DFT results

Within DFT-LDA, ordered In0.5Ga0.5Se [P-3m1, no. 164] ((0001) plane strained biaxially by -2.4%) is found to have an effective mass of electrons of 0.10 m0. Within GGA-PBEsol, ZrSiC2 [P3m1, no. 156] is found to have an effective mass of electrons of 0.68 m0. the bismuth niobium carbide BiNbC2 [P63mc, no. 186] (under an applied pressure of 1 GPa) was studied in PBE+D3(BJ) (remark: doubtful: the gap is so narrow that the bands may be inverted), where its effective mass of electrons equals 0.46 m0. the lithium tantalum vanadium oxide Li2TaVO6 [R3, no. 146] was studied in vdW-DF (remark: doubtful), where its effective mass of electrons equals 2.19 m0. Within GGA-PBE, the hafnium zirconium sulfide Hf2ZrS6 [P-3m1, no. 164] is found to have an effective mass of electrons of 0.59 m0. Within GGA-PBE, the zinc sulfide ZnS [P3m1, no. 156] (+2.4% biaxial (0001) strain at constant perpendicular cell length) is found to have an effective mass of electrons of 0.16 m0. Measurements on unstrained ZnS (phase not stated) find an electron mass of 0.28 m_e (at Γ). Within GLLB-SC, a 2D form of tungsten sulfide WS2 (isotropic in-plane strain of -0.5%) is found to have an effective mass of electrons of 0.32 m0. the zinc indium gallium telluride ZnInGaTe4 [C2, no. 5] ((001) plane strained biaxially by -3%) was studied in LAK, where its effective mass of electrons equals 0.24 m0. Within GGA-PBEsol, ordered ScGa0.5Al0.5O3 [Cm, no. 8] is found to have an effective mass of electrons of 0.48 m0. defect chalcopyrite CdGa2Se4 [I-4] was studied in mBJ, where its effective mass of electrons equals 0.22 m0. As measured, it has an electron mass of 0.14 m_e (single crystal, 13 K, analysis of measured exciton spectra). Within LAK, PbSO3 [P21/m, no. 11] (+2.25% biaxial (010) strain at constant perpendicular cell length) is found to have an effective mass of electrons of 0.65 m0. Within PBEsol+D3, ordered GaSe0.75S0.25 [P3m1, no. 156] is found to have an effective mass of electrons of 0.16 m0. Within GGA-PBE, TaNb2VO10 [Pm] (at 3 GPa) is found to have an effective mass of electrons of 1.72 m0. Within GLLB-SC, ordered Ba0.5Sr0.5TiO3 [P4/mmm, no. 123] (sheared by +3% between the [110] and [001] axes) (remark: doubtful: the result may have an error that comes from the set-up or the analysis) is found to have an effective mass of electrons of 0.77 m0. B3 ZnO (sheared by +3.6% between the [001] and [110] axes) was studied in DFT-LDA, where its effective mass of electrons equals 0.12 m0. When unstrained ZnO (hexagonal (C6v), P63mc) is measured, the electron mass is 0.28 m_e (single crystal). HgSO4 [F-43m, no. 216] (under an applied pressure of 4 GPa) was studied in PBE+SOC, where its effective mass of electrons equals 0.50 m0. ordered BaZr0.5Ti0.5O3 [Pmm2, no. 25] ((010) plane strained biaxially by +1%) was studied in vdW-DF-cx, where its effective mass of electrons equals 0.71 m0. SiGe3O8 [C2] (+2% uniaxial strain along [010]) was studied in GGA-PBEsol, where its effective mass of electrons equals 0.50 m0. Within GGA-PBE, ordered HfSn0.5Si0.5O4 [I-4m2, no. 119] ((001) plane strained biaxially by +1.5%) is found to have an effective mass of electrons of 0.54 m0. Within r²SCAN, ordered Sc0.8In0.2N [R-3m, no. 166] is found to have an effective mass of electrons of 0.41 m0. Within r²SCAN, ordered ZnS0.6Se0.4 [Cm, no. 8] (+3% [001] uniaxial strain) is found to have an effective mass of electrons of 0.16 m0. MgLaLuO4 [I4mm] was studied in r²SCAN, where its effective mass of electrons equals 0.55 m0. AlGe2TaO6 [Fm-3m, no. 225] was studied in vdW-DF-C09, where its effective mass of electrons equals 0.27 m0. Within GGA-PBEsol, the lanthanum aluminum zirconium oxide LaAlZrO5 [Amm2, no. 38] (under an applied pressure of 6 GPa) is found to have an effective mass of electrons of 0.58 m0. the gold bromide AuBr [I41/amd, no. 141] (under an applied pressure of 6 GPa) was studied in r²SCAN, where its effective mass of electrons equals 0.13 m0. Ga2PCl [R3m] was studied in rev-vdW-DF2, where its effective mass of electrons equals 0.22 m0. ordered Sr0.5Ca0.5SnO3 [P4/mmm, no. 123] was studied in GGA-PBE, where its effective mass of electrons equals 0.19 m0. ordered CdTe0.75Se0.25 [P-43m, no. 215] (sheared by +5.4% between the [001] and [110] axes) was studied in GGA-PBEsol, where its effective mass of electrons equals 0.05 m0. HInO2 [Pmn21, no. 31] was studied in r²SCAN, where its effective mass of electrons equals 0.26 m0. ordered Sn0.75Ge0.25O [Cm, no. 8] was studied in GGA-PBEsol, where its effective mass of electrons equals 0.30 m0. A 2D form of scandium telluride Sc2Te3 (uniaxial strain of +2% parallel to the shortest primitive vector, no Poisson relaxation) was studied in GGA-PBE (remark: doubtful), where its effective mass of electrons equals 0.53 m0. AgTlGe2O6 [R-3, no. 148] was studied in PW91, where its effective mass of electrons equals 0.30 m0.